DFT results

| Formula | Space group | Case | Method | Remark | Result | experiment |
|---|---|---|---|---|---|---|
| chalcopyrite Ga0.5Al0.5As | I-42d | - | revM06 | - | calculated smallest direct gap 3.318 eV | - |
| ScGaAl2N4 | P4mm | - | M08-HX | - | calculated smallest direct gap 4.695 eV | - |
| calcite-type ZnCO3 | - | at a pressure of 6 GPa | TPSS | - | calculated smallest direct gap 4.917 eV | - |
| AlZnSbS | R3m | - | r2SCAN+D3(BJ) | - | calculated smallest direct gap 0.237 eV | - |
| B20 RuGe | P213 | +0.75% biaxial strain in the (111) plane | B3PW91 | doubtful | calculated smallest direct gap 1.092 eV | unstrained RuGe (B20 cubic, P213): band gap 0.15 eV (ceramic, electrical resistivity) |
| WCdCa2O6 | R3 | - | r2SCAN+D3(BJ) | - | calculated smallest direct gap 3.718 eV | - |
| Ga3B2As5 | R3m | - | HISS+SOC | - | calculated smallest direct gap 0.945 eV | - |
| SrO2 | Immm | - | vdW-DF3-opt2 | - | calculated smallest direct gap 2.101 eV | - |
| CaSiAs2 | I-42d | - | TPSS | - | calculated smallest direct gap 1.385 eV | - |
| GaAl3N2P2 | P3m1 | +3% biaxial strain in the (0001) plane | DFT-HSE06 | - | calculated smallest direct gap 0.375 eV; energy relative to the unstrained cell 17.89 meV/atom; mean in-plane stress, positive in tension 5.981 GPa | - |
| Ca2ZrTiN4 | P4mm | - | DFT-HSE06 | - | calculated smallest direct gap 2.171 eV | - |
| ordered MgS0.8Se0.2 | I4/mmm | - | SCAN | - | calculated smallest direct gap 3.321 eV | - |
| Ca4N2HI | R-3m | - | HSE12 | - | calculated smallest direct gap 3.588 eV | - |
| GaAlB2As4 | Amm2 | - | HISS+SOC | - | calculated smallest direct gap 1.524 eV; hole mass (harmonic mean over directions) 0.213 m_e | - |
| ZnCdMgO3 | Imm2 | - | HISS+SOC | - | calculated smallest direct gap 3.108 eV | - |
| GaAgZnTe3 | Cm | - | DD-RSH-CAM | - | calculated smallest direct gap 1.084 eV | - |
| ordered Sc0.5Al0.5N | R-3m | strained +6.75% in shear between [1-100] and [11-20] | DFT-HSE06 | - | calculated smallest direct gap 3.661 eV | - |
| RhZrAs | F-43m | - | MS2 | - | calculated smallest direct gap 1.449 eV | - |
| TlPbRbBr6 | P312 | -0.75% isotropic strain within the (11-20) plane | evGW0@r2SCAN | - | calculated smallest direct gap 3.949 eV | - |
| TlKI2 | R3m | keeping the RbTlI2 lattice | DD-r2SCANH | - | calculated smallest direct gap 4.757 eV | - |
| Sr6Bi3IBr2 | C2/m | +3% biaxial strain in the (001) plane | optB88-vdW | - | calculated smallest direct gap 0.611 eV | - |
| LaRbSSe | R3m | keeping the CsLaSSe lattice | WC | - | calculated smallest direct gap 2.598 eV | - |
| Al6InP7 | Imm2 | keeping the InGa6P7 lattice | DFT-r2SCAN | - | calculated smallest direct gap 1.653 eV | - |
| Ag2CdSiSeTe3 | Cm | - | DFT-HSE06 | - | calculated smallest direct gap 1.097 eV | - |